DFT results

According to PBE0, galena (PbS) [Fm3̄m, #225] has a computed smallest direct band-gap energy E_g,dir of 1.37 eV. In the lab, it shows a smallest direct gap of 0.41 eV (rocksalt, 300 K, direct).

At the rVV10 level, α-Sn [Fd3̄m, #227] shows a V/N of 37 Å³ per atom. In experiments on it, the volume is 34.19 Å³/atom (diffraction).

According to LDA, Nd₂Zr₂O₇ (neodymium zirconium oxide) [Fd3̄m, #227] has a V/N of 13 Å³ per atom. In experiments on it, the volume is 13.86 Å³/atom (diffraction).

According to DD-r2SCANH with spin-orbit coupling, Cs2AgVS4 [Fddd] (on the r2SCAN+rVV10 structure) has a computed smallest direct band-gap energy E_g,dir of 3.46 eV.

According to PBEsol, Ba₂TbNbO₆ (barium terbium niobium oxide) [I4/m, #87] (remark: of the electrons alone, at long wavelengths) has a refractive index n of 2.22 and a refractive index anisotropy (Δn) of 0.0230.

At the r2SCAN+rVV10 level, D03 Fe₃Si shows an a of 5.605 Å. When it is measured, a = 5.67 Å (gupeiite).

At the LDA level, NaCl-type CHf shows an orientation-averaged shear modulus G of 198 GPa, a tensile modulus (isotropic) of 475 GPa, a Poisson's ratio (polycrystalline average) of 0.198, a c11 of 570 GPa, a c12 of 108 GPa and a c13 of 108 GPa. Experimentally, it has a shear modulus of 193 GPa (polycrystal, 298 K, C/Hf 0.967, adjusted to zero porosity), a Young's modulus of 464 GPa, a Poisson's ratio of 0.17 (298 K), a C11 of 500 GPa and a C12 of 114 GPa (B1 NaCl, 298 K).

At the PBEsol level, Ca3ZrSi2O9 [P21/c] shows a V/N of 13 Å³ per atom. Experiment gives it a volume of 13.05 Å³/atom (diffraction).